Computed values

Crystal & Symmetry & Functional & Remark & Theoretical band gap [eV] & experiment \\
\hline
ordered Sr$_{2}$Ge$_{0.5}$Si$_{0.5}$B$_{2}$O$_{7}$ & P1 & G0W0 with spin-orbit coupling & - & 7.75 & - \\
CuCd2AlSe4 & I-42m & HSE06 & - & 1.80 & - \\
indium chromium sulfide InCrS$_{3}$ & R-3 & HSE06 & - & 2.18 & - \\
AlCr$_{2}$Ga$_{2}$La$_{3}$O$_{12}$ & I-42d & HSE06 & - & 4.55 & - \\
ordered InAs$_{0.125}$P$_{0.875}$ & F-43m & HSE06 & - & 1.27 & - \\
S$_{6}$Sb$_{3}$Y & Pmn2$_{1}$ & HSEsol & - & 1.75 & - \\
calcium platinum oxide CaPt$_{3}$O$_{6}$ & C2/m & HSE06 & - & 2.58 & - \\
SSeZn & P2$_{1}$3 & HSE06 & - & 2.03 & - \\
magnesium zirconium telluride MgZr$_{2}$Te$_{3}$ & R3m & r2SCAN & - & 0.00 & - \\
strontium zinc germanide SrZn$_{4}$Ge & P-6m2 & r2SCAN & - & 0.00 & - \\
gadolinium nickel oxide GdNi$_{2}$O$_{4}$ & P2$_{1}$/c & r2SCAN+U & - & 0.65 & - \\
ordered Ga$_{0.2}$Al$_{0.8}$P & Imm2 & HSE06 & - & 2.26 & - \\
lead hafnium selenide PbHfSe$_{3}$ & Pnma & HSE06 & - & 1.57 & - \\
NaCa3Gd4Ti3Ta4NbO28 & P1 & HSE06 & - & 4.22 & - \\
cadmium thioaluminate (CdAl$_{2}$S$_{4}$) & Cmcm & HSE06 & - & 3.53 & CdAl2S4 (tetragonal, I-4): band gap = 4.2 eV (approximate) \\
chalcopyrite GeMgSb$_{2}$ & - & HSE06 & - & 0.99 & - \\
yttrium chromium sulfide YCrS$_{3}$ & Pnma & HSE06 & - & 1.34 & - \\
holmium oxychloride (HoOCl) & P4/nmm & HSE06 & 4f levels left out & 6.61 & - \\
Ta5Nb3O12 & R-3 & HSE06 & - & 0.82 & - \\
Cu2GaAlO4 & C2/m & HSE06 & - & 2.96 & CuAl0.5Ga0.5O2 (alloy, R-3m): band gap = 2.84 eV (optical absorption) \\
technetium nitride Tc$_{3}$N$_{2}$ & R-3m & r2SCAN & - & 0.00 & - \\
GaSi2P & I-42d & r2SCAN & - & 0.88 & - \\
ordered YW$_{0.5}$Mo$_{0.5}$B$_{4}$ & Pmc2$_{1}$ & HSE06 & - & 0.46 & - \\
ordered BeSnAs$_{0.5}$P$_{1.5}$ & C2 & HSE06 & - & 1.48 & - \\